formula  space group  functional  remark  result  experiment
Ni1 Si1 Sr1  P4/nmm  r2SCAN meta-GGA  -  phonon-limited resistivity at 300 K 25.0 μΩ cm  -
Ga1 Pt3 Y2  R-3m  DFT (PBE)  -  magnetic moment 0.00 μB per atom  -
W4ReP4  I4/m  PET-OMAD, quasi-harmonic to first order (on a structure that the potential relaxed and DFT didn't)  -  mean linear thermal expansion at 300 K by a learned potential 6.9 10⁻⁶/K; mean linear thermal expansion from 300 to 1000 K by a learned potential 7.5 10⁻⁶/K; mean Grüneisen parameter at 300 K by a learned potential 1.75; thermal expansion along a at 300 K by a learned potential 8.0 10⁻⁶/K; thermal expansion along b at 300 K by a learned potential 8.0 10⁻⁶/K; thermal expansion along c at 300 K by a learned potential 4.8 10⁻⁶/K  -
CuSe (copper(II) selenide)  P4/nmm  r2SCAN+rVV10, for the best-conducting or the mean polarisation  -  energy of the lowest plasmon for the best-conducting or the mean polarisation 2.25 eV  -
Ge2 Li3 Mg1 Pd2  R-3m  r2SCAN, from the optical spectrum  -  plasma energy of the free electrons 5.76 eV  -
rhombohedral trinickel diselenide  R32  r2SCAN meta-GGA  -  density 7.47 g/cm³; energy above competing phases -21 meV/atom; cohesive energy 4.09 eV/atom; states at Fermi level 0.43 per eV per atom  density 7.287 g/cm³ (rhombohedral, X-ray density)
Ta2HSe4  R3m  r2SCAN meta-GGA  -  density 7.93 g/cm³; cohesive energy 4.94 eV/atom; states at Fermi level 0.203 per eV per atom  -
Hg2 O5 Si2  C2  HSE06 hybrid DFT  -  calculated least direct gap 4.34 eV  -
Cu3 In4 N5 Sr8  Immm  r2SCAN+rVV10  -  magnetic moment 0.00 μB per atom  -
Li3(CN2)(OCN)  P3m1  HSE06 hybrid DFT  -  formation energy -0.77 eV per atom  -
CaNi2P2  I4/mmm  r2SCAN meta-GGA  -  phonon-limited resistivity at 300 K along the best direction in r2SCAN 9.61 μΩ cm; ratio of the highest to the lowest resistivity by direction in r2SCAN 1.91; phonon-limited resistivity at 77 K by Ziman's formula 1.79 μΩ cm; rise of the phonon-limited resistivity with temperature at 300 K in r2SCAN 0.383 % per K; Drude lifetime of the electrons at 300 K in r2SCAN 15.7 fs; plasma energy in r2SCAN 4.70 eV  -
O5 Rb2 Th2  C2/m  DFT (PBE)  -  volume 21.6 Å³ per atom  -
Sb2Se2S  P21/m  HSE06 hybrid DFT  -  calculated least direct gap 1.61 eV  Sb2Se2S (alloy, Pnma): band gap 1.25 eV (nanostructure, optical absorption)
Ba(N3)2 (barium azide)  I4/mmm  HSE06 hybrid DFT  -  calculated least direct gap 4.57 eV; density 2.86 g/cm³; energy above competing phases 118 meV/atom  Ba(N3)2 (P21/m): density 3.22 g/cm³
Ag1 P1 Sb3 Sn5  R3m  r2SCAN, from the optical spectrum  -  plasma energy of the free electrons 4.50 eV  -
C2 Nb3 Sn2 Zr1  P3m1  DFT (PBEsol)  -  formation energy -0.61 eV per atom  -
Zn2GeMo2O8  P63cm  r2SCAN with independent particles and HSE06's gap, where absorption reaches 1 per μm  by direct transitions alone, 0.06 eV above the indirect gap  photon energy at which absorption reaches 1 per μm 3.07 eV  -
H2 In1 Rh2  I4/mmm  r2SCAN meta-GGA  -  formation energy -0.05 eV per atom  -
B1 Be1 W1  P-6m2  r2SCAN meta-GGA  -  resistivity at 300 K of a square wire 8 nm wide in r2SCAN 15.1 μΩ cm  -
Mg4 S5 Yb1  R-3m  r2SCAN meta-GGA  -  magnetic moment 0.00 μB per atom  -
ordered PbTe0.8Se0.2  R-3m  r2SCAN+rVV10  -  magnetic moment 0.00 μB per atom  -
Cu1 Nb11 Ti4  P-43m  r2SCAN meta-GGA  -  density 7.63 g/cm³; energy above competing phases 58 meV/atom; cohesive energy 5.78 eV/atom; states at Fermi level 1.21 per eV per atom  -
Au1 Ga1 Li1  P6_3/mmc  r2SCAN meta-GGA  -  density 9.42 g/cm³; energy above competing phases -42 meV/atom; cohesive energy 3.11 eV/atom; states at Fermi level 0.27 per eV per atom  -
C3 Cd1 N3 Na1 S3  P6_3/m  r2SCAN meta-GGA  -  density 1.95 g/cm³; energy above competing phases 301 meV/atom; cohesive energy 4.43 eV/atom  -